crystal & space group & system & experiment & theory & atomic volume [Å³ per atom] \\
\hline
CrMnO$_{4}$ (chromium manganese oxide) & Cmmm & under uniaxial strain of -2.25% in the [100] direction & unstrained CrMnO4 (Cmcm): volume = 12.84 Å³/atom (298 K, diffraction) & PBEsol & 9 \\
cubic vanadium carbide & - & at a pressure of 10 GPa & VC (Fm-3m) at ambient pressure: volume = 9.14 Å³/atom (diffraction) & LDA & 8 \\
Gd2Au2GaP & P-6m2 & - & - & PET-OMat-S (machine-learned potential) & 22 \\
Au-Ag-Sn compound Au$_{2}$AgSn & P$\bar{6}$m2 & - & - & rSCAN & 22 \\
ordered ZnS$_{0.5}$Se$_{0.5}$ & P3m1 & - & - & PBEsol & 21 \\
MgSnSe$_{2}$ (magnesium tin selenide) & P4/mmm & - & - & PBEsol & 24 \\
Pb$_{2}$TiO$_{4}$ (lead titanium oxide) & I4/mmm & - & - & LDA & 13 \\
GdSO$_{4}$F & Pnma & - & - & PBE+U & 14 \\
hexagonal yttrium orthoaluminate & - & - & volume = 12.34 Å³/atom (diffraction) & PBE & 12 \\
Ru-Rh-Pt-Ni compound RuRhPtNi & Pmmm & - & - & SevenNet-0 (machine-learned potential) & 14 \\
CsCl-type CoGa & - & (001)-plane biaxial strain: -3% & unstrained CoGa (Pm-3m): volume = 11.92 Å³/atom (diffraction) & PET-MAD-S 1.6 (machine-learned potential) & 11 \\
ordered Sn$_{0.1}$Ge$_{0.1}$Si$_{0.8}$ & R3m & (0001)-plane biaxial strain: +0.75% & - & PBE & 22 \\